[DFT-LDA] Mg3N2 (space group P63/mmc): cell volume per atom = 12 Å^3/atom
[SCAN] Ni₆VTa (space group Cmmm): density of states within about 0.4 eV of the Fermi energy = 0.618 states/eV per atom
[vdW-DF] Hg2Zn2SeTe3 (space group P-4m2): E_f = -0.4 eV per atom
[r²SCAN] ordered Hg₀.₄Zn₀.₆S₀.₆Se₀.₄ (space group R3m): cell volume per atom = 23 Å^3/atom
[GGA-PBEsol] Cr2GaC (space group C2/m) (remark: doubtful: it relaxed to a cell whose proportions differ from the given one's by over 8%): magnetic moment = 0.4 μB/atom
[r²SCAN] cubic aluminum antimonide: average lattice thermal conductivity at room temperature = 62.39 W/(m·K), isotopically pure lattice thermal conductivity κ_pure at room temperature, averaged over x, y and z = 66.07 W/(m·K); vs experimental value: thermal conductivity 57 W/(m K) (300 K, handbook value)
[GGA-PBEsol] Ba2Mg3In (space group R-3m), on the lattice of Ba2Mg3Al (remark: without LO-TO splitting): top zone-centre optical mode = 239 1/cm
[HSE] Co₄Zr₃Ge₄ (space group Immm), (001) in-plane biaxial strain of -0.8%: density of states within about 0.4 eV of the Fermi energy = 0.383 states/eV per atom, E_strain = 2.209 meV per atom, average in-plane normal stress (+ tensile, − compressive) = -3.120 GPa
[r2SCAN+D3(BJ)] ordered InSbS₁.₅Se₁.₅ (space group R3m): computed VBM–CBM gap = 1.1 eV
[GGA-PBEsol] ordered Ta₀.₅Nb₀.₅CoSi (space group P-4m2), (001) in-plane biaxial strain of +1.5%, no out-of-plane cell relaxation (remark: doubtful): static dielectric constant = 32
[SevenNet-0 (machine-learned potential)] beta-gallium oxide: cell volume per atom = 11 Å^3/atom; vs experimental value: volume 10.44 Å³/atom (273 K, diffraction)
[HSE] LuTaO₄ (lutetium tantalate) (space group P2/c), +1.6% strain applied along the [010] axis: cell volume per atom = 12 Å^3/atom; vs experimental value: unstrained LuTaO4 (P2/c): volume 11.92 Å³/atom (diffraction)